Calculated properties

YIrGa$_{2}$ (space group Cmcm) was studied in DFT (PBE), where its volume equals 19 Å³ per atom.
CsDyZnTe3 (space group Cmcm) was studied in DFT (PBE), where its crystal density equals 5.47 g cm⁻³ and its signed distance to the hull of all other phases (positive above) equals -25 meV/atom. As measured, it has a density of 5.803 g/cm³ (orthorhombic, 153 K, calculated from X-ray cell).
MgRhCuIn (space group F$\bar{4}$3m) was studied in DFT (r2SCAN), where its B$_{0}$ equals 123 GPa.
Ra$_{2}$AcNbO$_{6}$ (space group R3) was studied in r²SCANh, where its volume equals 18 Å³ per atom.
Within HSEsol, cubic barium metastannate is found to have a theoretical smallest direct gap of 3.29 eV, a theoretical SOC-corrected band gap of 2.85 eV, a crystal density of 7.39 g cm⁻³ and a signed distance to the hull of all other phases (positive above) of -37 meV/atom. In experiments on BaSnO3 (Pm-3m), the smallest direct gap is 3.5 eV (cubic perovskite, approximate), the band gap is 3.0 eV and the density is 7.24 g/cm³ (cubic, 298 K).
MnWF$_{5}$ (space group Amm2) was studied in r²SCAN+U, where its ΔE$_{f}$ equals -2.6 eV/atom.
PbSiN$_{2}$ (space group Pna2$_{1}$) was studied in hybrid DFT (HSE06), where its theoretical bandgap energy equals 2.0 eV.
Within hybrid DFT (HSE06), Y$_{3}$GaO$_{6}$ (space group Cmc2$_{1}$) is found to have a theoretical bandgap energy of 5.5 eV. Experiment gives Y3GaO6 (Cmc21) a band gap of 5.49 eV (powder, UV-visible absorption).
YAu$_{4}$In (space group F$\bar{4}$3m) was studied in DFT (PBE), where its crystal density equals 13.24 g cm⁻³, its signed distance to the hull of all other phases (positive above) equals 113 meV/atom, its cohesive energy per atom equals 3.56 eV/atom and its DOS at the Fermi level equals 0.15 per eV per atom.
Ho5In3 (space group I4/mcm) was studied in DFT (r2SCAN), where its volume equals 28 Å³ per atom.
Within DFT (r2SCAN), CuZn (space group Cmmm) is found to have a ΔE$_{f}$ of -0.1 eV/atom. Measurements on CuZn (Pm-3m) find a formation enthalpy of -24.1 kJ/mol (ordered).
Within hybrid DFT (HSE06), K2RuSbO6 (space group R-3) is found to have a largest local moment of 1.54 μ_B and a magnetization of 0.00 T.